ScZrCu2Ga2 [P-6m2], on the lattice of YZrCu2Ga2 | DFT-PBEsol | basal-plane resistivity due to electron-phonon scattering at 300 K 98.39 μΩ·cm | 300 K lattice-scattering resistivity along c 120.8 μΩ·cm | EPC constant λ 0.871 | electron mean free path at 300 K 2.140 nm
Ni3S2 [R32] | DFT-PBEsol | basal-plane resistivity due to electron-phonon scattering at 300 K 15.68 μΩ·cm | 300 K lattice-scattering resistivity along c 15.69 μΩ·cm | EPC constant λ 0.141 | electron mean free path at 300 K 12.79 nm
ZrZn₂Si [P4/mmm, No. 123] | DFT-r2SCAN | basal-plane resistivity due to electron-phonon scattering at 300 K 8.932 μΩ·cm | 300 K lattice-scattering resistivity along c 12.95 μΩ·cm | EPC constant λ 0.283 | electron mean free path at 300 K 14.31 nm
Au₅Ag [P4/mmm, No. 123] | DFT-r2SCAN | basal-plane resistivity due to electron-phonon scattering at 300 K 2.977 μΩ·cm | 300 K lattice-scattering resistivity along c 3.881 μΩ·cm | EPC constant λ 0.214 | electron mean free path at 300 K 28.89 nm
TiTaAlC [P-3m1, No. 164] | DFT-r2SCAN | basal-plane resistivity due to electron-phonon scattering at 300 K 12.90 μΩ·cm | 300 K lattice-scattering resistivity along c 79.01 μΩ·cm | EPC constant λ 0.190 | electron mean free path at 300 K 13.30 nm
TaNb₂Pd₃ [P4/mmm, No. 123] | DFT-r2SCAN | basal-plane resistivity due to electron-phonon scattering at 300 K 16.99 μΩ·cm | 300 K lattice-scattering resistivity along c 15.46 μΩ·cm | EPC constant λ 0.557 | electron mean free path at 300 K 4.976 nm
LuZrGe [P4/nmm, No. 129] | DFT-r2SCAN | basal-plane resistivity due to electron-phonon scattering at 300 K 34.51 μΩ·cm | 300 K lattice-scattering resistivity along c 101.9 μΩ·cm | EPC constant λ 0.368 | electron mean free path at 300 K 5.320 nm
VNbCSn [P-3m1] | DFT-r2SCAN | basal-plane resistivity due to electron-phonon scattering at 300 K 20.41 μΩ·cm | 300 K lattice-scattering resistivity along c 51.02 μΩ·cm | EPC constant λ 0.516 | electron mean free path at 300 K 4.874 nm
TiMoAu [P4/nmm, No. 129], at the lattice parameters of TiNbAu | DFT-r2SCAN | basal-plane resistivity due to electron-phonon scattering at 300 K 20.83 μΩ·cm | 300 K lattice-scattering resistivity along c 31.98 μΩ·cm | EPC constant λ 0.321 | electron mean free path at 300 K 7.063 nm
WCu₃ [P6₃/mmc, No. 194], at the lattice parameters of WIr₃ | DFT-PBEsol | basal-plane resistivity due to electron-phonon scattering at 300 K 79.89 μΩ·cm | 300 K lattice-scattering resistivity along c 62.29 μΩ·cm | EPC constant λ 0.426 | electron mean free path at 300 K 2.799 nm
MoNi₄ [I4/m, No. 87] | DFT-PBEsol | basal-plane resistivity due to electron-phonon scattering at 300 K 36.12 μΩ·cm | 300 K lattice-scattering resistivity along c 25.89 μΩ·cm | EPC constant λ 0.307 | electron mean free path at 300 K 3.870 nm [measured: resistivity 48 μΩ cm (298 K)]
YCuAs [P-6m2, No. 187] | DFT-PBEsol | basal-plane resistivity due to electron-phonon scattering at 300 K 32.63 μΩ·cm | 300 K lattice-scattering resistivity along c 47.78 μΩ·cm | EPC constant λ 0.478 | electron mean free path at 300 K 4.427 nm
PdRh₂ [I4/mmm, No. 139] | DFT-r2SCAN | basal-plane resistivity due to electron-phonon scattering at 300 K 11.05 μΩ·cm | 300 K lattice-scattering resistivity along c 12.66 μΩ·cm | EPC constant λ 0.519 | electron mean free path at 300 K 4.313 nm
La2Y2Sn2O [I4/mmm] | DFT-r2SCAN | basal-plane resistivity due to electron-phonon scattering at 300 K 131.3 μΩ·cm | 300 K lattice-scattering resistivity along c 179.0 μΩ·cm | EPC constant λ 0.652 | electron mean free path at 300 K 1.877 nm
Ti₂AlN [P6₃/mmc, No. 194] | DFT-PBEsol | basal-plane resistivity due to electron-phonon scattering at 300 K 16.36 μΩ·cm | 300 K lattice-scattering resistivity along c 22.25 μΩ·cm | EPC constant λ 0.264 | electron mean free path at 300 K 8.591 nm [measured: resistivity 25 μΩ cm (MAX phase, 300 K, residual resistivity ratio 8.5), resistivity 34.3 μΩ cm (211 MAX phase, 300 K, sample b, residual resistivity ratio 2.8)]
Sc₄MgAg [P4/mmm, No. 123] | DFT-PBEsol (remark: doubtful) | basal-plane resistivity due to electron-phonon scattering at 300 K 74.50 μΩ·cm | 300 K lattice-scattering resistivity along c 217.4 μΩ·cm | EPC constant λ 0.805 | electron mean free path at 300 K 1.477 nm